crystal & space group & system & theory & result & observed \\
\hline
orthorhombic NbTaAs$_2$ & Imm2, orthorhombic & biaxially strained by +0.5% in the (001) plane (tetragonal {001}) & GGA-PBEsol & unit cell dimension a 3.442 angstrom; b-axis length 3.460 angstrom; unit-cell edge length c 11.55 angstrom & - \\
tetragonal perovskite TiPbO$_3$ & - & - & GGA-PBE & unit cell dimension a 3.839 angstrom; unit-cell edge length c 4.782 angstrom; theoretical density 7.141 g/cc; mean nearest-neighbour (NN) spacing 1.990 angstrom; average bond length from Pb to its 12 closest atoms 2.931 angstrom & a = 3.9, c = 4.151 Å (diffraction), density 7.94 g/cm³ (tetragonal, calculated from crystal structure) \\
InBi$_2$SbTe$_6$ & - & nanosheet & r²SCAN & unit cell dimension a 4.347 angstrom; b-axis length 7.538 angstrom; thickness between the outermost atoms 7.427 angstrom & - \\
rhombohedral NiCoSi$_2$As$_2$ & R3m, rhombohedral & - & GGA-PBE & unit cell dimension a 4.087 angstrom; unit-cell edge length c 18.55 angstrom; theoretical density 6.009 g/cc; mean nearest-neighbour (NN) spacing 2.388 angstrom; minimum distance between any two atoms 2.341 angstrom & - \\
trigonal AlIn$_5$N$_6$ & P3m1, trigonal & - & GGA-PBE & unit cell dimension a 3.504 angstrom; unit-cell edge length c 17.13 angstrom & - \\
monoclinic ZrHfSi$_2$O$_8$ & Cm, monoclinic & Nb$_{Si}$ defect (site 1 of 2), substituted fraction x = 1/6 & GGA-PBEsol & unit cell dimension a 12.27 angstrom; b-axis length 3.786 angstrom; unit-cell edge length c 6.495 angstrom; mean distance between the dopant and its 6 nearest neighbours 2.038 angstrom; relative variation of the volume per atom 3.369 % & - \\
hexagonal ZnTe & P6$_4$22, hexagonal & - & GGA-PBEsol & unit cell dimension a 4.266 angstrom; unit-cell edge length c 9.575 angstrom & - \\
orthorhombic SnO$_2$ & Cmmm, orthorhombic & P$_{O}$ defect (site 2 of 2), 6.25% P-doped, under -2.4% (110) epitaxial strain & GGA-PBE & unit cell dimension a 6.669 angstrom; b-axis length 7.238 angstrom; unit-cell edge length c 3.165 angstrom; mean distance between the dopant and its 3 nearest neighbours 2.404 angstrom; relative variation of the volume per atom 4.987 % & - \\
rock-salt ScN & Fm-3m & Zr substituting for Sc, 1 in 16 & GGA-PBEsol & unit cell dimension a 4.476 angstrom; mean distance between the dopant and its 6 nearest neighbours 2.224 angstrom; relative variation of the volume per atom 0.253 % & - \\
trigonal Zn$_3$STe$_2$ & P3m1, trigonal & - & GGA-PBEsol & unit cell dimension a 4.125 angstrom; unit-cell edge length c 20.33 angstrom & - \\
zinc blende CdS & - & Br$_{S}$ defect, substituted fraction x = 1/16 & GGA-PBE & unit cell dimension a 5.990 angstrom; mean distance between the dopant and its 4 nearest neighbours 2.909 angstrom; relative variation of the volume per atom 2.673 % & - \\
MgMn2O4 & Fddd & Co substituting for Mn, 1 in 8 & GGA-PBEsol & unit cell dimension a 7.948 angstrom; b-axis length 8.127 angstrom; unit-cell edge length c 9.118 angstrom; mean distance between the dopant and its 4 nearest neighbours 1.901 angstrom; relative variation of the volume per atom -1.929 % & - \\
trigonal TaSiC$_2$ & P3m1, trigonal & Sc$_{Ta}$ defect (site 1 of 4), substituted fraction x = 1/12 & GGA-PBEsol & unit cell dimension a 3.214 angstrom; unit-cell edge length c 21.81 angstrom; mean distance between the dopant and its 4 nearest neighbours 2.169 angstrom; relative variation of the volume per atom 0.485 % & - \\
tetragonal V$_5$S$_4$ & I4/m, tetragonal & - & r²SCAN & unit cell dimension a 8.929 angstrom; unit-cell edge length c 3.168 angstrom & a = 8.988, c = 3.224 Å (diffraction) \\
tetragonal ZnNaSb & P4/nmm, tetragonal & - & r²SCAN & unit cell dimension a 4.420 angstrom; unit-cell edge length c 7.429 angstrom & a = 4.44, c = 7.49 Å (diffraction) \\
rhombohedral NbScC$_2$ & R$\bar{3}$m, rhombohedral & - & GGA-PBEsol & unit cell dimension a 3.175 angstrom; unit-cell edge length c 15.78 angstrom; theoretical density 5.856 g/cc; mean nearest-neighbour (NN) spacing 2.236 angstrom; minimum distance between any two atoms 2.216 angstrom & - \\
monoclinic Hf$_6$C$_5$ & C2/m, monoclinic & - & r²SCAN & unit cell dimension a 5.691 angstrom; b-axis length 9.837 angstrom; unit-cell edge length c 5.691 angstrom & - \\
InGaO3 & Cm & - & GGA-PBEsol & unit cell dimension a 12.52 angstrom; b-axis length 3.230 angstrom; unit-cell edge length c 6.025 angstrom & - \\
tetragonal TiN & I4/mmm, tetragonal & ε$_{biaxial}$ = -0.75%, strain plane (001) & GGA-PBEsol & unit cell dimension a 2.951 angstrom; unit-cell edge length c 4.218 angstrom & - \\
orthorhombic AlGaZnO$_4$ & Imma, orthorhombic & Li$_{Zn}$ defect, substituted fraction x = 1/4 & GGA-PBEsol & unit cell dimension a 5.749 angstrom; b-axis length 5.848 angstrom; unit-cell edge length c 8.237 angstrom; mean distance between the dopant and its 4 nearest neighbours 1.969 angstrom; relative variation of the volume per atom -0.507 % & - \\
trigonal Cd$_3$SSe$_2$ & P$\bar{3}$m1, trigonal & - & GGA-PBEsol & unit cell dimension a 3.928 angstrom; unit-cell edge length c 9.648 angstrom & - \\
hexagonal AlTa & P$\bar{6}$m2, hexagonal & - & GGA-PBE & unit cell dimension a 2.937 angstrom; unit-cell edge length c 4.630 angstrom; theoretical density 9.983 g/cc; mean nearest-neighbour (NN) spacing 2.870 angstrom; minimum distance between any two atoms 2.870 angstrom & - \\
monoclinic MgB$_2$Si$_2$ & P2$_1$/c, monoclinic & - & r²SCAN & unit cell dimension a 3.398 angstrom; b-axis length 7.147 angstrom; unit-cell edge length c 6.601 angstrom & - \\
zinc blende SiGe & - & Ga$_{Si}$ defect, 3.7% Ga doping & GGA-PBEsol & unit cell dimension a 5.562 angstrom; mean distance between the dopant and its 4 nearest neighbours 2.425 angstrom; relative variation of the volume per atom 0.244 % & - \\